First-principles data

[HSE06+D3] tetragonal CBrN in I4mm: computed smallest direct gap = 6.684 eV
[M06] rhombohedral scandium indium sulfide (ScIn3S6) in R-3, +1% biaxial strain in the (10-10) plane: computed smallest direct gap = 2.499 eV
[DD-r2SCANH] triclinic C16H48Ge4Ga2P2 in P-1: computed smallest direct gap = 6.776 eV
[r²SCAN] Pb3Hg2Zn3S8 in P3m1: computed smallest direct gap = 0.980 eV
[GW (G0W0 from r2SCAN)] WMo3Se8 in P-6m2, -3% biaxial strain in the (0001) plane, other dimensions held: computed smallest direct gap = 2.117 eV
[HSE06@PBE] orthorhombic GeSi2O6 in C222, +1.6% biaxial strain in the (001) plane: computed smallest direct gap = 6.699 eV
[HISS] rhombohedral WSSe in R3m: computed smallest direct gap = 2.127 eV; vs lab value: WSSe (alloy, P63/mmc): optical gap 1.77 eV (1 layer, micro-photoluminescence peak)
[GGA-PBEsol] tetragonal Cu2CdSiSe4 in I-42m: computed smallest direct gap = 0.347 eV
[HISS] monoclinic C4H6 in C2/m, -2.25% biaxial strain in the (001) plane, other dimensions held: computed smallest direct gap = 6.778 eV
[B3PW91] orthorhombic Ru-Ga compound RuGa2 in Fddd, +1% biaxial strain in the (001) plane, other dimensions held: computed smallest direct gap = 1.819 eV
[B3LYP] Rb2NaBi in P63/mmc: computed smallest direct gap = 0.776 eV
[M06-SX] Pb2CuInO3S in P4/nmm: computed smallest direct gap = 1.618 eV, median energy of the optical transitions = 5.799 eV
[HSE06@PBE] monoclinic ZnHg2S2Se in C2: computed smallest direct gap = 1.665 eV
[HSE] HfZrSi2O8 in P-42m, on the lattice of HfZrTi2O8: computed smallest direct gap = 2.625 eV, median energy of the optical transitions = 10.64 eV
[PBE0@PBE] orthorhombic CdSeO4 in Pmn21: computed smallest direct gap = 4.831 eV
[optB88-vdW] Li3PS4 in I-42m: computed smallest direct gap = 2.894 eV
[rMGGAC] Pb2Zn2S3Te in Amm2: computed smallest direct gap = 1.547 eV
[DD-RSH-CAM] triclinic PtSCl2 in P-1, +1.2% biaxial strain in the (100) plane: computed smallest direct gap = 3.553 eV
[GLLB-SC] hemusite (Cu6SnMoS8), +1.8% shear strain between [110] and [001]: computed smallest direct gap = 1.671 eV
[DFT-LDA] monoclinic hafnium tin platinum telluride (HfSnPtTe6) in Cm (remark: doubtful: the gap is so narrow that the bands may be crossed or inverted): computed smallest direct gap = 0.407 eV
[GW (G0W0 from HSE06)] RbCdCl2Br in P4/mmm: computed smallest direct gap = 4.597 eV
[HSE] hexagonal K4Na2SbBi in P-6m2: computed smallest direct gap = 0.597 eV
[SOGGA11] monoclinic C12H8AgN5O3 in C2, at 1.5 GPa: computed smallest direct gap = 1.361 eV
[HSE12] trigonal SrHfSb2O8 in P-3, on the lattice of SrHfP2O8: computed smallest direct gap = 4.533 eV, median energy of the optical transitions = 10.40 eV
[r²SCAN] monoclinic Sn3Pb3STe5 in Cm: computed smallest direct gap = 0.477 eV
[TASK] tetragonal Pb2Li2STeF2 in P4mm: computed smallest direct gap = 2.614 eV
[HSE] Hg3WN4 in I-42m: computed smallest direct gap = 1.538 eV
[HSE] tetragonal tin cadmium telluride (SnCdTe2) in P-4m2: computed smallest direct gap = 1.080 eV
[HSE] rhombohedral Te in R-3, at 2 GPa: computed smallest direct gap = 1.030 eV; vs lab value: Te (hexagonal, P3121) at ambient pressure: band gap 0.33 eV
[GW (G0W0 from HSE06)] monoclinic K2BiSbO4 in C2: computed smallest direct gap = 3.422 eV
[evGW0@PBEsol] chalcopyrite CuBSe2: computed smallest direct gap = 2.122 eV, median energy of the optical transitions = 5.527 eV
[HSE06+D3(BJ)] C10H16N2O3Se4 in C2/c, on the lattice of C10H16N2O3S4: computed smallest direct gap = 3.381 eV